Simulation summary

## rhombohedral AlInN2 (space group R-3m), +1.5% axial strain in the [0001] direction
HSE06@PBE results
theoretical band gap: 3.11 eV
measured: Al0.5In0.5N (alloy, wurtzite, P63mc): optical gap 2.56 eV (film, sputtered on sapphire, degenerate n-type 10^20-10^21 cm-3, Burstein-Moss shifted)

## trigonal IrCoNiAl3 (space group P3m1)
DFT-PBE results
magnetic moment: 0.09 μB/atom

## orthorhombic PtCuAl (space group Imma)
EAM (force field) results
remark: doubtful: it relaxed to a cell whose proportions differ from the given one's by over 8%
bulk modulus: 126 GPa

## trigonal AgCrS2 (space group P-3m1), constrained to the NaCrS2 lattice
LDA+U results
largest spin moment on one atom: 2.990 μB
measured: AgCrS2 (R3m): ordered moment 2.66 μB (for Cr, at 1.5 K, by neutron diffraction, on a powder)

## Ga4PbSi (space group R3m), +2% uniaxial strain along [0001], other dimensions held
DFT-PBEsol results
mean distance to the nearest neighbour: 2.694 Å
shortest distance from Si to its first shell of neighbours: 2.571 Å
longest distance from Si to its first shell of neighbours: 2.694 Å

## ReMoO6 (space group P4mm)
DFT-r2SCAN results
density of states within about 0.2 eV of the Fermi level: 0.174 states/eV per atom

## trigonal BaSr2Ti3O9 (space group P-3m1), +2.25% equibiaxial strain in (0001), other strain components zero
DFT-PBEsol results
remark: doubtful: the result may have an error that comes from the set-up or the analysis
electron effective mass: 0.57 m_e

## CsRbSn2Br6 (space group P4/mmm), +3% biaxial strain in the (100) plane, other dimensions held
DFT-r2SCAN results
mean in-plane stress, positive in tension: 1.417 GPa

## Y3PbC (space group Pm-3m)
DFT-PBE results
bulk modulus: 78 GPa

## stannite Cu2MnSnS4
DFT-PBEsol results
volume: 19.6 Å³/atom

## La2YLuO6 (space group P3m1), -0.5% uniaxial strain along [0001]
MACE-MPA-0 (machine-learned potential) results
volume: 14.9 Å³/atom

## tetragonal InGaTe2 (space group I4/mcm), +3.6% equibiaxial strain in (001), other strain components zero
DFT-PBEsol results
energy relative to the unstrained cell: 12.71 meV/atom
mean in-plane stress, positive in tension: 1.857 GPa

## trigonal ScAlP2 (space group P3m1)
DFT-PBE results
bulk modulus: 69 GPa

## rhombohedral Co2Ag3 (space group R-3m)
DFT-PBEsol results
density of states within about 0.2 eV of the Fermi level: 1.045 states/eV per atom
spin polarisation near the Fermi level: -72.92 %
largest spin moment on one atom: 1.788 μB

## SnWSe4, free-standing 2D crystal
r²SCAN+rVV10 results
remark: doubtful
work function: 5.50 eV

## ZrCl4 (space group P2/c), +1.2% biaxial strain in the (010) plane
PET-MAD-S 1.6+D3(BJ) (machine-learned potential) results
energy relative to the unstrained cell: 0.715 meV/atom
mean in-plane stress, positive in tension: 0.339 GPa